Simulation summary

Within r²SCAN+SOC, tetragonal Nb<sub>5</sub>VW<sub>4</sub> (P4/mmm) is found to have a DOS near E<sub>F</sub> (about ±0.2 eV) of 0.854 states/eV per atom.

HP3-SiS<sub>2</sub> was studied in HSE06 hybrid DFT, where its computed largest gap near E<sub>F</sub> equals 4.277 eV and its computed electronic gap between occupied and empty levels equals 4.277 eV.

Experiment gives bulk CeO2 (fluorite, Fm-3m) a band gap of 3.2 eV (single crystal, UV-visible absorption). The (111) face of fluorite CeO<sub>2</sub> (9.3-Å-thick slab) was studied in HISS, where its computed band gap E<sub>g</sub> equals 4.2 eV.

In the lab, La3Cu4P4O2 (I4/mmm) shows a = 4.033, c = 26.765 Å. Within r2SCAN meta-GGA, La3Cu4P4O2 (I4/mmm) is found to have a lattice constant a of 4.040 Å and a unit cell dimension c of 26.93 Å.

The (110) surface of Mn2FeGa (F-43m) (6.0 Å film) was studied in HISS, where its DOS near E<sub>F</sub> (about ±0.2 eV) equals 0.205 states/eV per atom, its near-E<sub>F</sub> spin polarization equals 12.01 % and its highest spin magnetic moment among all atomic sites equals 4.171 μB.

Within HSE06 hybrid DFT, the (111) face of cubic Y<sub>2</sub>FeGa<sub>6</sub> (Fm-3m) (9.9-Å-thick slab) is found to have a DOS near E<sub>F</sub> (about ±0.2 eV) of 0.340 states/eV per atom and a highest spin magnetic moment among all atomic sites of 2.827 μB.

Within HSE06 hybrid DFT, cubic PtGaSi (F-43m) (remark: doubtful) is found to have a DOS near E<sub>F</sub> (about ±0.4 eV) of 0.339 states/eV per atom.

Within HSE06 hybrid DFT, a neutral missing In atom (v<sub>In</sub>) (site 2 of 3) in monoclinic ordered Sc<sub>0.125</sub>In<sub>0.75</sub>Al<sub>0.125</sub>N (C2/m) (32-atom supercell) is found to have a computed largest gap near E<sub>F</sub> of 0.522 eV, a computed electronic gap between occupied and empty levels of 0.000 eV, a total magnetization of the cell of 3 μB and a highest spin magnetic moment among all atomic sites of 0.487 μB.

Al substituting for Si (Al<sub>Si</sub>) (next to 6 Pt and 3 Zr) in monoclinic Zr<sub>3</sub>Pt<sub>4</sub>Si<sub>4</sub> (C2/m) (1 out of 12) was studied in r2SCAN meta-GGA, where its lattice constant a equals 7.913 Å, its cell parameter along the b axis equals 13.08 Å, its unit cell dimension c equals 4.027 Å, its average of the 9 shortest interatomic distances from the doping site equals 2.671 Å and its change in average atomic volume equals 0.389 %.

Ge substituting for P (Ge<sub>P</sub>) in monoclinic ordered ZnSnP<sub>0.5</sub>As<sub>1.5</sub> (C2) (1 out of 4) was studied in PBEsol+U, where its computed electronic gap between occupied and empty levels equals 0.000 eV.

Within BEEF-vdW, a neutral missing Ca atom (v<sub>Ca</sub>) in tetragonal CaYPt<sub>2</sub> (P4/mmm) (32-atom cell, chemical potentials of the pure elements) (remark: doubtful: it includes the strain energy of another functional's geometry) is found to have a formation enthalpy of 2.2 eV.

Within DFT-LDA, a neutral missing Sr atom (v<sub>Sr</sub>) in cubic BaSrSi (F-43m) (24-atom cell, chemical potentials of the pure elements) (remark: doubtful) is found to have a formation enthalpy of 2.1 eV.

The (110) face of orthorhombic FePtCu (Imm2) (8.6-Å-thick slab) was studied in HISS, where its computed band gap E<sub>g</sub> equals 0.0 eV.

orthorhombic LiCaBi (Pnma) was studied in HSE06 hybrid DFT, where its computed band gap E<sub>g</sub> equals 1.1 eV.

Within HSE06+D3(BJ), a 2D sheet of monoclinic ordered WS<sub>1.5</sub>Te<sub>0.5</sub> (C2/m) (number of layers: 3) is found to have an electron band mass of 0.51 m0.

Within PET-OMat-S (machine-learned potential), Cs substituting for Ba (Cs<sub>Ba</sub>) in cubic Ba<sub>4</sub>O<sub>3</sub> (P-43m) (1 out of 16) is found to have a substitution energy of 1.0 eV.